Computed values

Ag₂CuPb in No. 187, at 4 GPa | DFT-LDA | volume per atom: 17.3 Å³/atom
Ti₄Se₅Te₃ in No. 6, on the lattice of Mo4Se5Te3 | HSEsol | calculated energy band gap: 0.00 eV
Hf₃SiO₈ in No. 71, +0.8% uniaxial strain along [010] | DFT (PBEsol) | a: 6.157 Å | b-axis lattice constant: 6.604 Å | cell parameter along the c axis: 6.617 Å | volumetric mass density: 8.537 g/cm3 | average nearest-neighbor distance ⟨dNN⟩: 1.909 Å | shortest Si nearest-neighbour distance: 1.811 Å
GaInO₃ in No. 155, -0.75% uniaxial strain along [0001] | HSE06@PBE | calculated energy band gap: 3.24 eV; vs experimental value: unstrained GaInO3 (β-Ga2O3 type, C2/m): band gap = 3.3 eV (approximate)
NbW5 in Cmmm | PET-OMAD-S (machine-learned potential) | lowest optical-branch frequency at the BZ center (negative for an imaginary mode): 118.5 cm-1
GaAl₂N₃ in No. 156 | r2SCAN meta-GGA | calculated energy band gap: 3.54 eV; vs experimental value: GaAl2N3 (alloy, P63mc): band gap = 4.87 eV (film, optical transmittance and reflectance)
1T-SnSe₂ in No. 164, -1.5% uniaxial strain along [0001] | MACE-MPA-0+D3(BJ) (machine-learned potential) | volume per atom: 25.4 Å³/atom; vs experimental value: unstrained SnSe2 (P-3m1): volume = 25.64 Å³/atom (diffraction)
InGa₃O₆ in No. 8, -3% biaxial strain in the (010) plane, other dimensions held | GFN1-xTB (tight binding) | energy difference ΔE with respect to the unstrained lattice: 19.02 meV/atom | mean biaxial stress (tension positive): -9.162 GPa
Zr₂NbRu₃Si₃ in No. 38 | DFT (PBEsol) | E_form: -0.88 eV per atom
CuBiVO₄ in No. 95 | PBE+U | total magnetic moment per atom: 0.14 μB/atom
SrMn₂As₂ in No. 164, +0.8% biaxial strain in the (0001) plane | DFT (PBE) | volume per atom: 22.7 Å³/atom
Hg₂Mg₃S₄Se in No. 160 | TPSS | effective mass of electrons: 0.12 m_e